Benchmark for V4As3 (C2/m)

Volume: calculated: GGA-PBEsol 14.33 Å³/atom; r²SCAN 15.53 Å³/atom | expt.: 15.09 Å³/atom (diffraction)